Formula, Space group, System, lab value, Theory, Remark, Result
rhombohedral ordered Ga0.25Al0.75As0.75P0.25, R3m, -, -, DFT (PBEsol), -, formation energy from the elements -0.4 eV/atom
h-boron nitride, -, -, cohesive energy = 6.6 eV per atom (hexagonal), AFQMC, -, cohesive energy 6.767 eV/atom
Na2Be2PAs, P-6m2, -, -, HSE06 hybrid DFT, -, calculated E_g (direct) 2.225 eV
Mg2HgZn2Se5, R3m, +3% uniaxial strain along [11-20], -, B1WC, -, calculated band gap E_g 1.3 eV
monoclinic Ca3Cd6BiSb2, C2/m, -, -, HISS, -, atomic volume 26 Å3/atom
tetragonal NbZr2Zn3, P4/mmm, -, -, r2SCAN+rVV10, -, formation energy from the elements -0.2 eV/atom
orthorhombic MgSn3O4, Pmm2, -, -, rVV10, -, average electron effective mass 0.46 mₑ
orthorhombic MgY2Ir2, Immm, P = 1.5 GPa, -, PET-OMat-S (machine-learned potential), -, atomic volume 21 Å3/atom
cubic NiCuTe, F-43m, -, -, HSE06 hybrid DFT, -, calculated band gap E_g 0.0 eV
vacancy-ordered double perovskite Cs2PtBr6, Fm-3m, -, optical gap = 1.88 eV (powder), HSE06@PBE, -, calculated band gap E_g 2.4 eV
Sc2InN3, I4/mmm, "+2.25% biaxial strain in the (001) plane, other dimensions held", -, GW (G0W0 from HSE06), -, calculated E_g (direct) 1.727 eV
trigonal Pd2In3, P-3m1, +2% [11-20] uniaxial strain, -, r2SCAN meta-GGA, -, atomic volume 20 Å3/atom
Ba2AuAl2, R-3m, -, -, HSE12, -, elastic constant C11 67.26 GPa; elastic constant C12 25.72 GPa; elastic constant C13 2.75 GPa; elastic constant C33 30.60 GPa; elastic constant C44 -5.56 GPa
trigonal ZrVCSi, P-3m1, -, -, r2SCAN meta-GGA, -, atomic volume 14 Å3/atom
orthorhombic MoNb2Al9, Fmmm, -, -, PET-MAD-S 1.6 (machine-learned potential), without LO-TO splitting, maximum zone-center phonon frequency (no LO-TO splitting) 389 cm⁻¹
Hf2Te, I4/mmm, on the lattice of Ti2Te, -, r2SCAN meta-GGA, -, DOS within ~0.2 eV of E_F 0.522 states/eV per atom; average band velocity magnitude at E_F 6.137 10⁵ m/s; direction-averaged ω_p 5.600 eV; intraband plasma energy for polarisation parallel to the basal plane 5.303 eV; Drude plasma energy ħω_p along the c axis 6.152 eV; directionally averaged resistivity–mean free path product 10.86 10⁻¹⁶ Ω m²
NbIrTiAl, F-43m, -, -, r2SCAN meta-GGA, not the ground state, DOS within ~0.2 eV of E_F 0.319 states/eV per atom; average band velocity magnitude at E_F 2.575 10⁵ m/s; spin polarization near E_F -2.55 %; largest local magnetic moment (spin contribution) 1.726 Bohr magnetons
monoclinic RbBe2F5, C2, -, -, r2SCAN meta-GGA, -, static dielectric constant κ 5
triclinic SiCO4, P1, -, -, r2SCAN meta-GGA, -, average electron effective mass 0.60 mₑ
Cu2CdPbS4, I-42m, -, -, rSCAN, doubtful: it includes the strain energy of another functional's geometry, formation energy from the elements -0.4 eV/atom
wurtzite ZnS, P63mc, -, "a = 3.814, c = 6.257 Å (wurtzite), density = 4.09 g/cm³ (wurtzite 2H, X-ray density)", r2SCAN meta-GGA, -, unit-cell parameter a 3.806 Å; c lattice constant 6.245 Å; volumetric mass density 4.130 g/cm3; average nearest-neighbor distance ⟨d_NN⟩ 2.334 Å; minimum distance from S to its nearest neighbors 2.334 Å; longest center-to-vertex distance in the S coordination polyhedron 2.337 Å
Ti6LiAs2, P-62m, -, -, DFT (PBEsol), doubtful, resistivity ρ at 300 K 122 micro-ohm cm
YZr3Al8, R3m, -, -, DFT (PBEsol), -, elastic constant C33 218.1 GPa; elastic constant C44 92.58 GPa; Poisson's ratio (Hill) 0.181; longitudinal sound velocity v_l (polycrystalline) 7.153 km s⁻¹; S-wave velocity of the polycrystalline material 4.465 km s⁻¹; Θ_D (elastic) 559.6 K
monoclinic CuNbO3, C2/m, "biaxial ε_∥ = +1%, (001) plane", -, DFT (PBEsol), -, energy relative to the unstrained structure 0.751 meV per atom; mean in-plane normal stress in the tension-positive convention 0.877 GPa
Ga3AlP2N2, Pm, -, -, DFT (PBEsol), -, atomic volume 15 Å3/atom
tetragonal RbScF2BrCl, I4/mmm, -, -, DFT (PBEsol), -, atomic volume 24 Å3/atom
rhombohedral LaZnPO, R-3m, at the lattice parameters of YZnPO, unstrained LaZnPO (P4/nmm): band gap = 1.5 eV (approximate), DD-RSH-CAM, -, calculated E_g (direct) 2.566 eV
rhombohedral ordered Sc0.25Ga0.25Al0.5N, R3m, -, -, PET-OMAD-S+D3(BJ) (machine-learned potential), -, modulus of rigidity (Hill average) 70.51 GPa; Hill-averaged Young's modulus 187.2 GPa; elastic constant C11 313.6 GPa; elastic constant C12 124.2 GPa; elastic constant C13 95.60 GPa; elastic constant C33 371.4 GPa
cubic VCoSi, F-43m, "biaxial ε_∥ = +2.4%, (001) plane", -, DD-RSH-CAM, -, calculated E_g (direct) 1.310 eV
trigonal TaTiN, P-3m1, -, -, r2SCAN meta-GGA, -, ab-plane electron-phonon resistivity at 300 K 27.18 micro-ohm cm; c-axis resistivity due to electron-phonon scattering at 300 K 19.41 micro-ohm cm; e-ph coupling constant 0.350; 300 K electron mean free path 8.115 nm
hexagonal ordered Rb0.5Cs0.5ScSe2, P-6m2, at the lattice parameters of RbCsSc2S4, -, DFT (PBEsol), -, minimum optical phonon frequency ω_min at the Γ point (imaginary modes negative) 55.28 cm⁻¹; average electronic part of the relative permittivity 7.464; isotropically averaged refractive index n(λ → ∞) 2.732; double refraction (n_e − n_o) -0.363
RbPCl3F, P1, on the lattice of RbAsCl3F, -, HSE06 hybrid DFT, -, calculated band gap E_g 5.0 eV